Simulation summary

beta-LaNiSb3 by r²SCAN -> mean atomic volume 25.0 Å³ per atom [lab value: volume = 24.38 Å³/atom (298 K, diffraction)]
ScCu4Zn8 (I4/mmm) by r²SCAN -> mean atomic volume 13.8 Å³ per atom
Y10Ga3As3 (P-62m) by r²SCAN -> mean atomic volume 25.2 Å³ per atom
C22H14O3 (P-1) by r²SCAN+rVV10 -> mean atomic volume 9.8 Å³ per atom
Mg4Ag3Ga5 (P-1) by r²SCAN -> mean atomic volume 18.6 Å³ per atom
ordered Ag3In0.2Al0.8 (P4/mmm) by r²SCAN -> mean atomic volume 17.0 Å³ per atom
YCrAl5 (P4/mmm) by r²SCAN -> mean atomic volume 18.6 Å³ per atom
Cs3Er2I9 (P63/mmc) by r²SCAN+rVV10 -> mean atomic volume 44.9 Å³ per atom [lab value: volume = 46.21 Å³/atom (diffraction)]